DFT results

Li₄Si₂TeSe₄S (Cm); AK13; ε∞ (isotropic average) 4.308; static refractive index n(0) averaged over directions 2.075
lanthanum zinc oxide La₂ZnO₄ (C2/m); GGA-PBEsol; ε∞ (isotropic average) 4.262; static refractive index n(0) averaged over directions 2.064
HfSi₂C₃ (Imm2); HLE16 (remark: doubtful); ε∞ (isotropic average) 9.055; static refractive index n(0) averaged over directions 3.009
zinc-blende AlSb; GGA-PBEsol (remark: doubtful); ε∞ (isotropic average) 11.93; static refractive index n(0) averaged over directions 3.454 [lab value: electronic permittivity = 10.24 (zincblende, from refractive index), refractive index = 3.2 (optical region)]
Cs2HfCl5I (I4mm); GGA-PBEsol; ε∞ (isotropic average) 3.184; static refractive index n(0) averaged over directions 1.784; signed birefringence (nε − nω) 0.034
zinc indium oxide Zn₂In₂O₅ (R3m); N12 (remark: doubtful); ε∞ (isotropic average) 4.563; static refractive index n(0) averaged over directions 2.136 [lab value: Zn2In2O5 (phase not stated): refractive index = 2.4 (film, approximate value)]
BaY2O4 (Fd-3m); GGA-PBEsol; ε∞ (isotropic average) 3.986; static refractive index n(0) averaged over directions 1.996; signed birefringence (nε − nω) 0.000
Mg₂Zn₃S₂O₃ (P1); GGA-PBEsol; ε∞ (isotropic average) 4.885; static refractive index n(0) averaged over directions 2.210
Sr4PoS3 (Pm-3m); r²SCAN; ε∞ (isotropic average) 4.717; static refractive index n(0) averaged over directions 2.172; signed birefringence (nε − nω) 0.000
BeSeO (P2₁3); AK13; ε∞ (isotropic average) 6.990; static refractive index n(0) averaged over directions 2.644; signed birefringence (nε − nω) 0.000
TlIn₂N₃O₆ (C2); GGA-PBEsol (remark: doubtful); ε∞ (isotropic average) 6.380; static refractive index n(0) averaged over directions 2.526
Cd4S3Se (Cm); GGA-PBEsol (remark: doubtful); ε∞ (isotropic average) 6.715; static refractive index n(0) averaged over directions 2.591 [lab value: CdSe0.25S0.75 (alloy, P63mc): refractive index = 2.32 (film, transmission)]